| Formula | Symmetry | Method | v_L [km/s] | Transverse sound velocity [km/s] | Debye temperature [K] | measured |
|---|---|---|---|---|---|---|
| AuBe5-type ZrNi₅ | - | DFT (PBE) | 5.94 | 3.20 | 457 | Debye temperature = 485 K (AuBe5 type) |
| c-BP | - | r2SCAN meta-GGA | 11.6 | 7.65 | 1096 | Debye temperature = 985 K |
| tetragonal SrMoO₄ | - | RPBE | 4.50 | 2.44 | 320 | longitudinal speed of sound = 5.079 km/s (Hill average from single-crystal elastic constants, ultrasonic pulse), transverse speed of sound = 2.83 km/s (298 K, Hill average from single-crystal elastic constants, ultrasonic pulse), Debye temperature = 252 K (scheelite, from elastic constants) |
| rock-salt LiCl | Fm-3m | MS2 | 5.71 | 3.37 | 436 | longitudinal speed of sound = 5.26 km/s (298 K), transverse speed of sound = 3.058 km/s (298 K), Debye temperature = 422 K (calorimetric, low-temperature limit) |
| γ′-Ni₃Al | Pm-3m | r2SCAN+D3 | 6.72 | 3.69 | 544 | Debye temperature = 360 K (X-ray diffraction) |
| monoclinic B₄C | Cm | vdW-DF3-opt2 | 14.1 | 8.83 | 1493 | B4C (R-3m): longitudinal speed of sound = 13.3 km/s (ceramic, density 2.50 g/cm3, ultrasonic velocity), transverse speed of sound = 8.65 km/s (ceramic, hot pressed, 99.5% dense, ultrasonic); B4C (rhombohedral, R-3m): Debye temperature = 1300 K |
| GaAs | - | vdW-DF-cx | 4.85 | 2.84 | 328 | longitudinal speed of sound = 5.24 km/s, transverse speed of sound = 3.35 km/s (single crystal, 300 K, piezoelectrically active shear mode), Debye temperature = 355 K (zincblende) |
| monoclinic La₂O₂(SO₄) | C2/c | MS2 | 5.47 | 2.71 | 377 | Debye temperature = 360 K (powder, calorimetric, common value for Y, La, Eu compounds, ±50 K) |